First-principles data

Y2Si2O7 (Fd-3m, cubic)
functional: r2SCAN
shear modulus: 143 GPa
Young's modulus: 360 GPa
measured: Y2Si2O7 (C2/m): shear modulus = 65 GPa, Young's modulus = 170 GPa

niobium molybdenum silicide NbMoSi4 (P4/mmm, tetragonal)
functional: r2SCAN
shear modulus: 168 GPa
Young's modulus: 394 GPa

manganese tantalum oxide Mn3Ta2O8 (I4_1/a, tetragonal)
functional: r2SCAN+U
shear modulus: 47 GPa
Young's modulus: 126 GPa

calcium mercury titanium oxide CaHgTi2O6 (P4_2/nmc, tetragonal)
functional: r2SCAN
shear modulus: 100 GPa
Young's modulus: 256 GPa

NiPd3O4 (Cmmm)
functional: r2SCAN+U
shear modulus: 39 GPa
Young's modulus: 110 GPa

Pd2PtHgIn2 intermetallic (Pmc2_1, orthorhombic)
functional: r2SCAN
shear modulus: 21 GPa
Young's modulus: 59 GPa

Mg2Zn3(Br3)2(OH)8 (P-1, triclinic)
functional: r2SCAN+rVV10
shear modulus: 11 GPa
Young's modulus: 30 GPa

Li3MgUO4N (Cm)
functional: r2SCAN
shear modulus: 69 GPa
Young's modulus: 171 GPa